Crystal & Symmetry & System & expt. & Method & Remark & Result \\
\hline
monoclinic CaY$_{2}$BeO$_{5}$ & P2$_{1}$/c & - & - & r²SCAN & - & calculated min. direct gap 4.00 eV \\
Ba7CdTa32O88 & P312 & - & - & HSE06 & - & bandgap calculated with spin–orbit coupling (SOC) 4.77 eV \\
(0001) trigonal BaMnTeO$_{6}$ surface & P312 & - & - & r²SCAN & - & H$_{2}$O adsorption energy at a metal or metalloid cation site -1.09 eV; CO adsorption energy at a metal or metalloid cation site -0.33 eV; cation-site adsorption energy of CO relative to that of H$_{2}$O 0.76 eV \\
α-CuGaO$_{2}$ & - & - & band gap = 2.55 eV (powder, optical absorption) & HSE06 & - & calculated electronic band gap 2.42 eV \\
tetragonal FePt$_{2}$ & I4$_{1}$/amd & - & - & r²SCAN & - & net magnetic moment μ 1.34 μB/atom \\
trigonal La$_{3}$Ga$_{5}$ZrO$_{14}$ & P321 & - & - & HSE06 with spin-orbit coupling where it matters, over all directions & - & conduction-band effective mass 0.45 m0 \\
monoclinic Ca$_{23}$AgHf$_{4}$O$_{32}$ & P2/m & - & - & r²SCAN & - & net magnetic moment μ 0.00 μB/atom \\
Ti6ZnSb & Pm-3 & (321) surface & - & r²SCAN & - & surface energy per unit area 1.74 J/m2 \\
Ca3NiZr4(AsO4)8 & Fmm2 & - & - & B3LYP & - & calculated electronic band gap 5.35 eV \\
(001) tetragonal SrCuF$_{4}$ surface & I4/mcm & - & - & r2SCAN+U+rVV10 & may be polar & surface energy per unit area 2.27 J/m2 \\
(100) cubic IrPSe surface & P2$_{1}$3 & - & - & r²SCAN & - & surface energy per unit area 1.48 J/m2 \\
(201) monoclinic Ti$_{2}$V$_{2}$C$_{3}$ surface & C2/m & - & - & r²SCAN & - & surface energy per unit area 2.52 J/m2 \\
tetragonal Si$_{2}$BAs & I$\bar{4}$2d & Ni$_{i}$ & - & the study of a defect (r2SCAN, against HSE06's band edges) & - & defect formation enthalpy at mid-gap E$_{F}$ under the growth conditions most favourable to the defect 2.27 eV; formation energy of the interstitial with the Fermi level at midgap, referenced to the pure element 1.21 eV \\
Mo3Pd13 & Amm2 & interstitial P & - & r²SCAN & - & binding energy of a single interstitial P atom 0.15 eV; effective volume of one added phosphorus atom 21.0 Å3; ΔM$_{tot}$ of the cell on adding one P atom 0.00 μB \\
chalcopyrite CdSnP$_{2}$ & I$\bar{4}$2d & - & band gap = 1.17 eV & DD-RSH-CAM with spin-orbit coupling & - & calculated electronic band gap 1.15 eV \\
rock-salt MnS & - & - & formation enthalpy = -204.2 kJ/mol (298 K) & r2SCAN+rVV10 & - & formation enthalpy -1.09 eV atom⁻¹ \\
AlB2-type ZrB$_{2}$ & - & H$_{i}$ & - & r²SCAN & in a cell of 18 atoms & binding energy of a single interstitial H atom -1.54 eV; effective volume of one added hydrogen atom 2.2 Å3 \\
trigonal Li$_{4}$MgSi & P$\bar{3}$m1 & - & - & r²SCAN & - & cell volume per atom 16.6 Å3/atom \\
orthorhombic LaYAu$_{3}$ & Cmcm & - & - & r²SCAN & - & formation enthalpy -0.92 eV atom⁻¹ \\
lithiowodginite (LiTa$_{3}$O$_{8}$) & - & - & - & r²SCAN & - & formation energy of a surface O vacancy 5.52 eV \\
hexagonal GaZr$_{3}$N$_{2}$ & P6$_{3}$/mmc & neutral Va$_{N}$ & - & r²SCAN & - & total magnetic moment difference (cell with one vacancy minus perfect cell) 0.00 μB \\
orthorhombic CdVO$_{3}$ & Pnma & - & - & r²SCAN & - & formation enthalpy -2.13 eV atom⁻¹ \\
(110) tetragonal Ca$_{2}$LaGeN surface & P4/mmm & - & - & r2SCAN+rVV10 & - & surface energy per unit area 0.97 J/m2 \\
tetragonal BaSn$_{2}$P$_{2}$ & P4$_{2}$mc & - & - & r2SCAN+rVV10 & - & net magnetic moment μ 0.00 μB/atom \\
Sb5Se & Imm2 & (112) surface & - & r2SCAN+rVV10 & - & surface energy per unit area 0.38 J/m2 \\
rhombohedral MgScGaO$_{4}$ & R3m & - & - & r²SCAN & - & shear modulus G 74 GPa; modulus of elasticity in tension 194 GPa \\
hexagonal HfCuGa & P6$_{3}$/mmc & - & - & PBEsol & - & net magnetic moment μ 0.00 μB/atom \\
rhombohedral Sc$_{6}$SeO$_{12}$ & R$\bar{3}$ & - & - & r²SCAN & - & elongation of the Wulff polyhedron 1; flatness of the Wulff construction 1.11; surface area fraction of the dominant form on the equilibrium crystal shape 65 %; weighted surface energy of the Wulff shape 1.08 J/m2; E$_{form}$ (5 nm NP) -3.096 eV atom⁻¹; sphericity of the Wulff shape 0.86 \\
(021) orthorhombic Ag$_{2}$S surface & Cmcm & - & - & r²SCAN & perhaps lowered by a distortion & surface energy per unit area 0.31 J/m2 \\
(111) cubic W$_{3}$Re surface & Pm$\bar{3}$n & - & - & r²SCAN & - & work function φ 4.38 eV \\
chalcopyrite ZnSnP$_{2}$ & - & - & - & HSE06 with spin-orbit coupling where it matters, averaged at 300 K, over all directions & - & average effective mass of holes with the HSE06 hybrid functional 0.48 m0 \\
NaCl-type SrO & - & - & - & r²SCAN & - & elongation of the Wulff polyhedron 1; flatness of the Wulff construction 1; surface area fraction of the dominant form on the equilibrium crystal shape 100 %; weighted surface energy of the Wulff shape 0.62 J/m2; E$_{form}$ (5 nm NP) -2.876 eV atom⁻¹; sphericity of the Wulff shape 0.806 \\